First-principles data

hydrated lime (P-3m1, trigonal) was studied in AM05, where its isotropic shear modulus equals 18.3 GPa, its isotropic Young's modulus equals 45.8 GPa, its isotropic Poisson's ratio equals 0.247, its elastic constant C11 equals 102 GPa, its elastic constant C12 equals 30.6 GPa and its elastic constant C13 equals 6.0 GPa. Experimentally, it has a shear modulus of 21.2 GPa (single crystal, Brillouin scattering), a Young's modulus of 38 GPa, a Poisson's ratio of 0.305, a C11 of 102 GPa (single crystal, Brillouin scattering), a C12 of 30.2 GPa (single crystal, Brillouin scattering) and a C13 of 8.4 GPa (portlandite, single crystal, Brillouin spectroscopy). hcp Zn (P63/mmc) was studied in r²SCAN, where its isotropic shear modulus equals 42.7 GPa, its isotropic Young's modulus equals 107 GPa, its isotropic Poisson's ratio equals 0.257, its elastic constant C11 equals 211 GPa, its elastic constant C12 equals 54.8 GPa and its elastic constant C13 equals 58.1 GPa. Measurements on it find a shear modulus of 43 GPa (293 K), a Young's modulus of 100 GPa (hexagonal, 293 K), a Poisson's ratio of 0.25 (polycrystal, 295 K), a C11 of 161 GPa (hexagonal, single crystal, 298 K, adiabatic), a C12 of 34.2 GPa (hcp, single crystal, 298 K) and a C13 of 50.1 GPa (single crystal, 298 K, adiabatic). Within revPBE+D3, rock-salt RbI (Fm-3m) is found to have an isotropic shear modulus of 4.76 GPa, an isotropic Young's modulus of 12.3 GPa, an isotropic Poisson's ratio of 0.294, an elastic constant C11 of 27.1 GPa, an elastic constant C12 of 1.4 GPa and an elastic constant C13 of 1.4 GPa. When it is measured, the shear modulus is 5 GPa, the Young's modulus is 13.04 GPa (NaCl structure, polycrystal, 298 K, Voigt-Reuss-Hill average of single-crystal constants, from single-crystal elastic constants), the Poisson's ratio is 0.309 (298.15 K), the C11 is 25.73 GPa (NaCl type, single crystal, 298 K) and the C12 is 3.6 GPa (NaCl structure, single crystal, 4.2 K, adiabatic). Within vdW-DF2, matlockite-type lead bromofluoride is found to have an isotropic shear modulus of 13.4 GPa, an isotropic Young's modulus of 35.5 GPa, an isotropic Poisson's ratio of 0.322, an elastic constant C11 of 66.4 GPa, an elastic constant C12 of 32.5 GPa and an elastic constant C13 of 28.5 GPa. cesium tetrachloromercurate (Pnma, orthorhombic) was studied in r2SCAN+D3, where its isotropic shear modulus equals 3.68 GPa, its isotropic Young's modulus equals 10.0 GPa, its isotropic Poisson's ratio equals 0.361, its elastic constant C11 equals 35.4 GPa, its elastic constant C12 equals 8.6 GPa and its elastic constant C13 equals 7.2 GPa. Within revTPSS, cubic RbBH4 (F-43m) is found to have an isotropic shear modulus of 7.75 GPa, an isotropic Young's modulus of 19.0 GPa, an isotropic Poisson's ratio of 0.225, an elastic constant C11 of 27.6 GPa, an elastic constant C12 of 3.5 GPa and an elastic constant C13 of 3.5 GPa. Within rev-vdW-DF2, NaCl-type rubidium bromide is found to have an isotropic shear modulus of 7.22 GPa, an isotropic Young's modulus of 18.6 GPa, an isotropic Poisson's ratio of 0.286, an elastic constant C11 of 37.3 GPa, an elastic constant C12 of 3.1 GPa and an elastic constant C13 of 3.1 GPa. In experiments on it, the shear modulus is 6.5 GPa (298 K, Hill average of single-crystal elastic constants, ultrasonic), the Young's modulus is 16.71 GPa (NaCl structure, polycrystal, 298 K, Voigt-Reuss-Hill average of single-crystal constants, from single-crystal elastic constants), the Poisson's ratio is 0.301 (rock salt, single crystal, 300 K, Hill average of measured single-crystal constants, ultrasonic pulse), the C11 is 31.4 GPa (NaCl type, single crystal, 298 K) and the C12 is 4.82 GPa (single crystal, 260 K). Within r2SCAN0, AlNb<sub>4</sub>C<sub>3</sub> MAX phase is found to have an isotropic shear modulus of 166 GPa, an isotropic Young's modulus of 406 GPa, an isotropic Poisson's ratio of 0.222, an elastic constant C11 of 478 GPa, an elastic constant C12 of 131 GPa and an elastic constant C13 of 151 GPa. In the lab, it shows a shear modulus of 127 GPa, a Young's modulus of 306 GPa (413 MAX phase) and a Poisson's ratio of 0.2 (413 MAX phase). Within optB88-vdW, pyrite-type nickel disulfide is found to have an isotropic shear modulus of 49.1 GPa, an isotropic Young's modulus of 126 GPa, an isotropic Poisson's ratio of 0.283, an elastic constant C11 of 152 GPa, an elastic constant C12 of 69.1 GPa and an elastic constant C13 of 69.1 GPa. Within B3LYP, Cr<sub>2</sub>Ca<sub>3</sub>Si<sub>3</sub>O<sub>12</sub> (Ia-3d, cubic) is found to have an isotropic shear modulus of 94.0 GPa, an isotropic Young's modulus of 234 GPa, an isotropic Poisson's ratio of 0.245, an elastic constant C11 of 298 GPa, an elastic constant C12 of 80.7 GPa and an elastic constant C13 of 80.7 GPa. In the lab, it shows a shear modulus of 92 GPa (uvarovite, garnet, single crystal, 298 K), a C11 of 304 GPa (uvarovite, garnet, single crystal, 298 K) and a C12 of 91 GPa (uvarovite, garnet, single crystal, 298 K). Within vdW-DF3-opt2, α-arsenic(III) telluride is found to have an isotropic shear modulus of 22.0 GPa, an isotropic Young's modulus of 53.5 GPa, an isotropic Poisson's ratio of 0.218, an elastic constant C11 of 50.3 GPa, an elastic constant C12 of 10.2 GPa and an elastic constant C13 of 12.7 GPa. CuH (P63mc) was studied in BLYP, where its isotropic shear modulus equals 29.4 GPa, its isotropic Young's modulus equals 79.5 GPa, its isotropic Poisson's ratio equals 0.354, its elastic constant C11 equals 130 GPa, its elastic constant C12 equals 71.4 GPa and its elastic constant C13 equals 71.2 GPa.